Computed values

SrHfO$_3$ (strontium hafnium oxide) (R3m, #160), at 10 GPa by B3LYP -> computed lowest direct band-gap energy E$_{dir}$ 6.064 eV [experimental value: SrHfO3 (Pnma): band gap = 6.1 eV (film, spectroscopic ellipsometry)]
SnGeSb$_4$Te$_8$, free-standing 2D crystal by DFT-PBEsol -> computed lowest direct band-gap energy E$_{dir}$ 0.752 eV
ZrTiO4 (Cmmm) by LAK -> computed lowest direct band-gap energy E$_{dir}$ 2.831 eV [experimental value: ZrTiO4 (alloy, Pbcn): band gap = 3.65 eV (diffuse reflectance at room temperature)]
cubic HfO2 (Fm-3m) by DFT (r2SCAN) -> computed lowest direct band-gap energy E$_{dir}$ 4.382 eV [experimental value: HfO2 (monoclinic, P21/c): smallest direct gap = 5.61 eV (powder, 300 K, diffuse reflectance)]
RbMg$_4$ScAs$_4$ (P2/m, #10), +1% biaxial strain in the (001) plane by HSE03 -> computed lowest direct band-gap energy E$_{dir}$ 1.043 eV
NaNbO$_3$ (sodium metaniobate) (R3c, #161), +1.6% biaxial strain in the (0001) plane by WC -> computed lowest direct band-gap energy E$_{dir}$ 2.265 eV [experimental value: unstrained NaNbO3 (Pbcm): smallest direct gap = 4.45 eV (295 K, spectroscopic ellipsometry)]
CsRbClI (P4mm, #99), -3.6% biaxial strain in the (001) plane by PBE0@PBE -> computed lowest direct band-gap energy E$_{dir}$ 5.851 eV
alpha-caustic soda, +1.5% biaxial strain in the (001) plane by GW (G0W0 from PBE) -> computed lowest direct band-gap energy E$_{dir}$ 5.838 eV
InGaAl2O6 (R3) by GW (G0W0 from PBE) -> computed lowest direct band-gap energy E$_{dir}$ 5.024 eV
In4Te3S (Cmmm) by HSE06@PBE -> computed lowest direct band-gap energy E$_{dir}$ 0.510 eV
w-boron nitride (P6$_3$mc, #186) by WC -> computed lowest direct band-gap energy E$_{dir}$ 8.248 eV [experimental value: BN (hexagonal (layered), P63/mmc): smallest direct gap = 6.42 eV (film, 300 K, photocurrent excitation spectroscopy)]
MgTiO$_3$ (magnesium titanium trioxide) (P4mm, #99) by DFT (r2SCAN) -> computed lowest direct band-gap energy E$_{dir}$ 3.703 eV [experimental value: MgTiO3 (geikielite, R-3): band gap = 3.7 eV]